Computed values

Task: estimate the GGA-PBEsol result for monoclinic CdNi₃O₄ [C2/m] (applied [100]–[001] shear of +2.25%).
Answer: total magnetic moment per atom 0.0 μB per atom

Task: estimate the rSCAN result for a sheet of IrNbS4 (on the lattice of TaNbS4).
Answer: electron affinity 5.0 eV

Q: What does rVV10 give for Li5TaO5 [C2/m] (+1.5% uniaxial strain along [100])?
A: The cell volume per atom is 10 A^3/atom.

Task: estimate the PET-OMat-S (machine-learned potential) result for hexagonal TiCrP [P-62m].
Answer: cell volume per atom 13 A^3/atom
Measurements on TiCrP (P-62m) find a volume of 12.96 Å³/atom (diffraction).

Task: estimate the GGA-PBEsol result for orthorhombic CdCoO₂ [Pmmm] (remark: doubtful: it includes the strain energy of another functional's geometry).
Answer: formation enthalpy -0.6 eV/atom

Task: estimate the MACE-MPA-0 (machine-learned potential) result for Ta2NbRu3 [P4/mmm].
Answer: cell volume per atom 16 A^3/atom

Task: estimate the PET-OMAD-S (machine-learned potential) result for tetragonal ScInAl₂N₄ [I-4] (-3% isotropic strain within the (001) plane).
Answer: cell volume per atom 12 A^3/atom

Task: estimate the r²SCAN result for cubic LaPb₃ [Pm-3m].
Answer: ν (Hill average) 0.322, polycrystalline longitudinal sound velocity 2.765 km/s, transverse elastic wave velocity in the polycrystal 1.416 km/s and Debye temperature derived from elastic moduli 151.7 K

Q: What does GGA-PBE give for hexagonal TiCrB [P-62m] (lattice fixed to that of TiCrP)?
A: The total magnetic moment per atom is 0.4 μB per atom.

Q: What does GGA-PBE give for tetragonal Ge₄C [I-4m2]?
A: The formation enthalpy is 0.4 eV/atom.

Q: What does SevenNet-l3i5+D3(BJ) (machine-learned potential) give for Al2PAs [R3m] (-0.75% uniaxial strain along [11-20]) (remark: without LO-TO splitting)?
A: The highest Γ-point phonon frequency is 422 cm⁻¹.

Task: estimate the PET-OMat-S (machine-learned potential) result for tetragonal ordered GeTe₀.₅S₀.₅ [P4/mmm].
Answer: cell volume per atom 24 A^3/atom